Crystal, Symmetry, System, Method, Remark, Result, measured
Ag5CuSn2, "Pm, monoclinic", -1% uniaxial strain along [010], DFT-PBE, -, density of states within about 0.4 eV of the Fermi energy 0.261 states/eV per atom, -
rock-salt CdTe, Fm-3m, -, DFT (LDA), doubtful, density of states within about 0.4 eV of the Fermi energy 0.389 states/eV per atom, -
CrB2, "P63/mmc, hexagonal", on the lattice of WB2, r2SCAN+rVV10, -, density of states within about 0.4 eV of the Fermi energy 0.482 states/eV per atom; VRH shear modulus G 159.1 GPa; VRH Young's modulus 345.4 GPa; elastic stiffness constant C11 404.6 GPa; elastic stiffness constant C12 37.48 GPa; elastic stiffness constant C13 12.47 GPa, "unstrained CrB2 (P6/mmm): shear modulus 175 GPa (single crystal, 300 K, rectangular parallelepiped resonance), Young's modulus 540 GPa"
NbWRu2O8, "P2/m, monoclinic", +1.6% biaxial strain in the (100) plane, DFT-PBE, -, "density of states within about 0.4 eV of the Fermi energy 0.610 states/eV per atom; strain-induced change in total energy 2.993 meV atom⁻¹; average in-plane normal stress (+ tensile, − compressive) 2.406 GPa", -
CrN, "I4/mmm, tetragonal", -, DFT (LDA), doubtful, density of states within about 0.4 eV of the Fermi energy 0.800 states/eV per atom, -
YNi4B, "P6/mmm, hexagonal", "+3.6% biaxial strain in the (10-10) plane, other dimensions held", DFT (r2SCAN), -, "density of states within about 0.4 eV of the Fermi energy 0.616 states/eV per atom; strain-induced change in total energy 36.28 meV atom⁻¹; average in-plane normal stress (+ tensile, − compressive) 12.11 GPa", -
Ta3WC4, P-1, C2/m order with 42% unlike pairs, DFT (LDA), -, density of states within about 0.4 eV of the Fermi energy 0.328 states/eV per atom; energy relative to the C2/c ordering 0.197 meV atom⁻¹, -
HfTaNbC3, "P-3m1, trigonal", P-3m1 order with 33% unlike pairs, DFT-PBE, -, density of states within about 0.4 eV of the Fermi energy 0.307 states/eV per atom; energy relative to the P3m1 ordering 3.485 meV atom⁻¹, -